Computed values

When LaNi2Ga in R-3m is calculated with r2SCAN+rVV10, the density of states N(E) averaged over approximately EF ± 0.2 eV is 0.676 states/eV per atom and the average Fermi velocity is 4.111 10⁵ m/s.
We ran HSEsol on P substituting for Se (next to 2 Hf and 1 V) in Hf2ZrV2Se10 in C2/m (10% P) and found that its cell spin magnetic moment is 1.717 μ_B and its maximum local spin moment is 1.739 μ_B.
When SrMgBiI in R3̄m, no. 166 is calculated with HISS, the calculated band gap Eg is 2.08 eV.
When In₂MnTi₂S₆ in C2/m, no. 12 is calculated with mBEEF (remark: doubtful: it includes the strain energy of another functional's geometry), the ΔEf is -1.00 eV atom⁻¹.
When a neutral Se vacancy in Pd₃Se₂ in R32, no. 155 (Pd-rich environment, 45 atoms per supercell) is calculated with GGA-PBEsol, the E_f is 2.27 eV.
We ran r²SCAN on a neutral Sb vacancy (site 1 of 2) in ScSb in P6₃/mmc, no. 194 (supercell of 32 atoms) and found that its density of states N(E) averaged over approximately EF ± 0.4 eV is 0.347 states/eV per atom.
When the wurtsalt ZnZrN₂(112̄0) surface (6.5 Å slab) is calculated with HSE, the surface energy σ is 1.48 J m-2.
We ran r²SCAN on the (11-20) surface of Eu2H3Br in P-3m1 (5.9 Å film) and found that its magnetization M is 2.33 Bohr magnetons per atom.
We ran HISS on Hf2WAl3 in R-3m and found that its V/N is 17.4 A^3/atom.
We ran TM on Pd₃B in P6₃22, no. 182 and found that its ΔEf is -0.23 eV atom⁻¹.
When a H atom occupying an O lattice site (site 1 of 3) in Mg₃V₂O₈ in Cmce, no. 64 (on 1 of 16 sublattice sites) is calculated with PBE0, the calculated highest occupied to lowest unoccupied eigenvalue gap is 3.276 eV, the cell spin magnetic moment is 1 μ_B and the maximum local spin moment is 0.750 μ_B.
We ran DD-r2SCANH on Sr₃CaS₄ in P4/mmm, no. 123 and found that its calculated largest energy gap near the Fermi level is 4.276 eV and its calculated highest occupied to lowest unoccupied eigenvalue gap is 4.276 eV.
We ran r2SCAN+D4 on the CdZnS₂(010) surface in Cm, no. 8 (9.8 Å slab) and found that its VBM depth below vacuum is 6.21 eV.
We ran AM05 on a neutral Ga vacancy (site 2 of 3) in In₃Ga₅P₈ in Amm2, no. 38 (32-atom cell, chemical potentials of the pure elements) (remark: doubtful: it includes the strain energy of another functional's geometry) and found that its E_f is 4.10 eV.
We ran PBEsol+DMFT on AlPtPd₂ in C2/m, no. 12 and found that its largest persistent d-electron local moment in the paramagnet is 0.045 μ_B, its maximum equal-time d-shell moment is 0.734 μ_B and its quasiparticle mass enhancement is 1.040.
When a Co atom occupying a Pd lattice site in Nb₂MnPd in P4/mmm, no. 123 (on 1 of 8 sublattice sites) is calculated with GGA-PBEsol, the substitutional energy is 0.95 eV.
When Ir₂Rh₃ in P2₁/m, no. 11 is calculated with r²SCAN, the density of states N(E) averaged over approximately EF ± 0.2 eV is 1.093 states/eV per atom.
We ran rMS-RPBEl on K₄Ag₃AuC₈ in Fmmm, no. 69 (remark: doubtful: it includes the strain energy of another functional's geometry) and found that its ΔEf is 0.27 eV atom⁻¹.
We ran HISS on Co₂AuCuSn₄ in P3̄m1, no. 164 and found that its calculated band gap Eg is 0.00 eV.
When the AgAl₃(110) surface in P4/nmm, no. 129 (6.1 Å slab) is calculated with HSE, the E_vac − EF is 4.48 eV.
When a neutral In vacancy in Mg₆ZnIn₂ in P6̄2m, no. 189 (27-atom cell, chemical potentials of the pure elements) is calculated with vdW-DF2 (remark: doubtful: it includes the strain energy of another functional's geometry), the E_f is 0.38 eV.
When the (110) surface of Pt5Cu in C2/m (5.3 Å film) is calculated with HSEsol, the calculated band gap Eg is 0.00 eV.
When Mg substituting for Ca (site 3 of 3) in Ca5Ga2N4 in P21/c (1 in 20) is calculated with HSE (remark: doubtful: it includes the strain energy of another functional's geometry), the substitutional energy is 0.74 eV.
We ran r²SCAN on Ba₂CuPd₅O₈ in P4̄m2, no. 115 and found that its V/N is 13.2 A^3/atom.
We ran HSEsol on the Hf₃Nb₂C₃N₂(110) surface in I4/mmm, no. 139 (9.0 Å slab) and found that its E_vac − EF is 3.00 eV.
We ran WC on a neutral interstitial H atom in Sc₈C₃N in R3̄m, no. 166 (supercell of 48 atoms) and found that its density of states N(E) averaged over approximately EF ± 0.4 eV is 0.717 states/eV per atom.
We ran r²SCAN on the KCrS₂(101̄0) surface in P3̄m1, no. 164 (9.3 Å slab) and found that its VBM depth below vacuum is 4.43 eV.
When a Sb atom occupying a Ta lattice site in TaRe₃S₄Te₄ in R3m, no. 160 (on 1 of 4 sublattice sites) is calculated with PET-OMAD-S (machine-learned potential), the substitutional energy is 3.08 eV.
When YAu₃ in Pmmn, no. 59 is calculated with r²SCAN, the ΔEf is -0.77 eV atom⁻¹.
When MgS in P42/mnm is calculated with GGA-PBEsol, the V/N is 23.5 A^3/atom. In experiments on MgS (Fm-3m), the volume is 17.61 Å³/atom (diffraction).
We ran r²SCAN on Ga substituting for Ir in Mo3Ir in Pm-3n (1 in 8) and found that its density of states N(E) averaged over approximately EF ± 0.4 eV is 0.962 states/eV per atom.
We ran HSE on a La atom occupying a Ba lattice site (9-fold site) in Ba₃MnSb₂O₆ in P3̄, no. 147 (on 1 of 9 sublattice sites) and found that its cell spin magnetic moment is 13.85 μ_B and its maximum local spin moment is 4.319 μ_B.